First-principles data

When trigonal MgLaNi2P2 (space group P-3m1, trigonal) is calculated with DFT (PBEsol), the lattice constant a is 3.962 Å, the lattice constant c is 6.878 Å, the density is 6.085 g/cm³ and the mean distance to the nearest neighbour is 2.469 Å.
When tetragonal strontium orthostannate (space group I4/mmm, tetragonal) (at 15 GPa) is calculated with DFT (PBEsol), the volume is 13.4 Å³/atom.
We ran r2SCAN meta-GGA on rhombohedral LiAg2InCl6 (space group R3, rhombohedral) (on the lattice of LiAg2BiCl6) and found that its mean distance to the nearest neighbour is 2.513 Å and its mean distance from the In site to its 6 nearest neighbours is 2.555 Å.
We ran PET-OMat-S (machine-learned potential) on Hf3Zr3PtCu (space group R3) and found that its lowest optical phonon at the zone centre (negative if imaginary) is 63.89 cm⁻¹.
We ran DFT (PBEsol) on orthorhombic Y3GaO6 (space group Cmc2_1, orthorhombic) (+1.6% uniaxial strain along [100]) and found that its mean electron mass is 0.46 m_e.
We ran r2SCAN meta-GGA on Ta4VB6 (space group Cmmm) and found that its volume is 10.4 Å³/atom.
We ran DFT (PBEsol) on tetragonal K2CrCl2Br2 (space group I4/mmm, tetragonal) and found that its density of states within about 0.2 eV of the Fermi level is 0.141 states/eV per atom, its spin polarisation near the Fermi level is 100 % and its largest spin moment on one atom is 3.412 μB.
We ran r2SCAN+D3(BJ) on rhombohedral Ti2W2C3 (space group R-3m, rhombohedral) and found that its volume is 11.3 Å³/atom.
When trigonal Ga2Al4Sb3As3 (space group P3m1, trigonal) is calculated with DFT (PBEsol), the volume is 25.7 Å³/atom.
We ran LAK on tetragonal Sc2CrAu9 (space group P4/mmm, tetragonal) and found that its density of states within about 0.4 eV of the Fermi level is 0.551 states/eV per atom, its spin polarisation near the Fermi level is 2.96 % and its largest spin moment on one atom is 4.039 μB.
As measured, SnSe (Fm-3m) has a volume of 27.27 Å³/atom (diffraction). When tetragonal tin selenide (space group I4/mmm, tetragonal) is calculated with r2SCAN+rVV10, the volume is 28.5 Å³/atom.
We ran DFT (PBEsol) on monoclinic CrFe2Te4 (space group C2/m, monoclinic) and found that its net moment is 0.36 μB/atom.
We ran DFT (PBEsol) on Zr2InN MAX phase (+0.5% uniaxial strain along [0001]) and found that its density of states within about 0.2 eV of the Fermi level is 0.408 states/eV per atom, its energy relative to the unstrained cell is 0.235 meV/atom and its uniaxial stress, positive in tension is 0.858 GPa.
When cubic PtAg3 (space group Pm-3m, cubic) is calculated with r2SCAN meta-GGA, the volume is 16.7 Å³/atom.
When PuAl3 (space group Pm-3m) is calculated with LDA (VWN) (remark: not the ground state; doubtful), the net moment is 1.34 μB/atom.
As measured, GeBi6Te10 (R-3m) has a = 4.357, c = 101.911 Å (trigonal, XRD) and a density of 7.769 g/cm³ (trigonal, from X-ray cell). We ran r2SCAN+D3(BJ) on rhombohedral GeBi6Te10 (space group R-3m, rhombohedral) and found that its lattice constant a is 4.366 Å, its lattice constant c is 104.8 Å, its density is 7.494 g/cm³, its mean distance to the nearest neighbour is 3.069 Å, its shortest distance from Bi to its first shell of neighbours is 3.054 Å and its longest distance from Bi to its first shell of neighbours is 3.265 Å.